Crystal, Space group, Case, Functional, Volume [Å³ per atom], lab value
Li5O2(OH), Cm, -, r²SCAN, 8.1, -
YO(OH), Pnma, -, r²SCAN+rVV10, 10.7, -
Pb₃ZnTiGe₄O₁₄, C2, -, PBEsol, 13.6, -
AuCu3-type LaPd₃, -, -, r²SCAN, 18.6, volume 18.98 Å³/atom (diffraction)
Sc₂Pt₂Hg, P4mm, -, r²SCAN+rVV10, 18.3, -
Sm₂Bi₄O₉, Ibam, no spin, r²SCAN, 17.4, -
BaRu2B2, Fddd, -, r²SCAN, 16.0, -
LaNi₄In, F-43m, -, r²SCAN, 15.2, -
Hf₂S, P-3m1, -, r²SCAN, 19.3, -
Na₅IO₆, C2/m, -, r²SCAN+rVV10, 12.0, -
AgSnSb₂Te₅, P3m1, -, r²SCAN+rVV10, 29.9, -
Ba₂CaAl₂Si₂, Immm, -, PBE, 29.1, -
HAsO2, Cmm2, -, r²SCAN, 12.7, -
YPtSi, Pnma, -, r²SCAN, 18.6, -
V-phase Sc₂AlSi₂, -, -, r²SCAN, 17.3, -
Ba₂CuMoO₆, I4/mmm, -, r²SCAN+U, 13.4, -
Na₃SiHS₃, R3m, -, r²SCAN, 21.6, -
Ba₂Bi₃, Immm, -, PBE, 39.7, "volume 38.43 Å³/atom (293 K, diffraction)"
Th2Sn, I4/mcm, -, PBE, 31.2, -
PrRh₃Ge₇, P-42₁m, -, r²SCAN, 17.7, -
La₃AsS₃, R3c, -, r²SCAN, 24.9, -
L12 Ni₃Si, -, -, PBE, 10.8, -
Sr₂CoMnO₆, Fm-3m, -, r²SCAN+U, 11.4, -
NpSn2, Cmmm, -, r²SCAN, 26.6, -
LaReSi, P4/nmm, -, r²SCAN, 21.6, -
α-ThSi₂, -, -, PBE, 20.6, volume 20.35 Å³/atom (diffraction)
GaTeCl, Pnnm, -, vdW-DF-cx, 28.5, volume 28.80 Å³/atom (diffraction)
Li4Lu5Po8Te2, P-3m1, -, r²SCAN+rVV10, 29.9, -
Sr₂ZnBeO₄, I-4, -, r²SCAN, 12.7, -
CdAlAsSe, R3m, -, r²SCAN+rVV10, 25.1, -
La₂GeCl₂, P-3m1, -, r²SCAN+rVV10, 28.8, -
Ag₂CdSiS₄, I-42m, -, r²SCAN, 22.3, -